## Bi3GaO6 (Cmc21)
HSE results
volume: 15.8 Å³/atom

## Ca2La (Cmcm)
r²SCAN results
volume: 41.3 Å³/atom

## AuPb₃ (I4̄2m, No. 121)
r2SCAN+rVV10 results
volume: 26.9 Å³/atom
measured: volume = 26.27 Å³/atom (diffraction)

## wurtzite-stannite Cu₂CdGeS₄ (Pmn2₁, No. 31)
r²SCAN results
volume: 19.8 Å³/atom
measured: volume = 19.85 Å³/atom (diffraction)

## LiGa₃P₂Se₂ (P4̄m2, No. 115)
r²SCAN results
volume: 21.6 Å³/atom

## IrSbS (Pca2₁, No. 29)
r²SCAN results
volume: 18.7 Å³/atom
measured: volume = 18.23 Å³/atom (diffraction)

## Li₃LaSb₂ (P3̄m1, No. 164)
HSE results
volume: 22.9 Å³/atom

## MgBe₂Se₃ (Cc, No. 9)
r2SCAN+rVV10 results
volume: 19.8 Å³/atom